crystal  space group  case  method  result  measured
Ca1 Cl1 F1  No. 129  biaxially strained by -1.5% in the (001) plane  LDA  mean atomic volume 16 A^3/atom  unstrained Ca1 Cl1 F1 (P4/nmm): volume = 17.23 Å³/atom (diffraction)
antifluorite dilithium sulfide  No. 225  -  PBEsol  Hill shear modulus 33.66 GPa; Hill-averaged Young's modulus 79.89 GPa; C44 34.33 GPa; polycrystalline shear wave velocity 4.466 km/s; Debye temperature from elastic constants 593.5 K  -
CaF2 (calcium difluoride)  No. 136  -  PW91  relative energy vs. the Pnma polymorph -14.32 meV/atom  -
antifluorite dipotassium selenide  -  -  GW (G0W0@LDA)  calculated direct gap Eg,dir 3.673 eV  -
Al2 As2 Ga1 Sb1  No. 156  lattice fixed to that of GaAl2P2Sb  HSE03  calculated direct gap Eg,dir 0.948 eV  -
Sn3SiO8  Cmmm  -  AM05  harmonic average of the effective mass of holes over crystal directions 1.542 m₀  -
Co1 Li2 O4 Ti1  No. 1  Cm atomic arrangement  HSE06  net spin moment 0.4 μ_B/atom  -
Al1 B3 N3 P1  No. 44  pressurized to 4.5 GPa  rev-vdW-DF2  harmonic average of the effective mass of holes over crystal directions 0.553 m₀  -
In2GaAlO6  P-6m2  -  MACE-MPA-0 (machine-learned potential)  Hill shear modulus 77.39 GPa; Hill-averaged Young's modulus 201.2 GPa; C11 255.0 GPa; C12 135.4 GPa; C13 114.9 GPa; C33 269.1 GPa  -
ZrS2 (zirconium disulphide)  No. 225  -  PBEsol  min. optical phonon freq. at Γ (imag. as negative) 154.7 1/cm  -
Al4 Sr1  No. 139  -  r²SCAN  mean atomic volume 22 A^3/atom  -
Al1 As2 B4 N3  No. 8  -  r2SCAN+rVV10  electron band mass 0.54 m₀  -